Computed values

With MACE-MPA-0 (machine-learned potential), we obtain for trigonal Sr3Cu2Zn2Sb4 [P-3m1] a volume per atom of 27.0 Å³/atom.

Calculations on TaSi3C4 [Amm2] (at 6 GPa) with r2SCAN yield a length of lattice vector a of 3.121 Å, a unit-cell parameter b of 6.355 Å, a unit cell dimension c of 8.938 Å, a ρ of 5.869 g/cm3, an average nearest-neighbor distance of 1.903 Å and a shortest Si nearest-neighbour distance of 1.874 Å.

With HSE06, we obtain for tetragonal SrNbPS2 [P4/mmm] (remark: doubtful: it includes the strain energy of another functional's geometry) an E_f of -1.07 eV atom⁻¹.

Calculations on monoclinic Mo3Si5Ge [C2] with PET-MAD-S 1.6 (machine-learned potential) yield an E_f of -0.36 eV atom⁻¹.

Calculations on Pd3Cu2In2 [R-3m] (+1% biaxial strain in the (0001) plane) with PBEsol yield a calculated band gap of 0.00 eV.

With SCAN0, we obtain for monoclinic C4H10N4O2 [P2_1/c] (+1.8% [010]/[001] shear strain) a calculated direct band gap of 6.753 eV.

With OFR2, we obtain for monoclinic Sc6BC [P2/m] a density of states within about 0.2 eV of the Fermi energy of 1.155 states/eV per atom.

With LAK, we obtain for ReO3-type uranic oxide (remark: doubtful: it includes the strain energy of another functional's geometry) an E_f of -3.48 eV atom⁻¹. When it is measured, the formation enthalpy is -3.133 eV/atom (298.15 K, evaluated calorimetric data).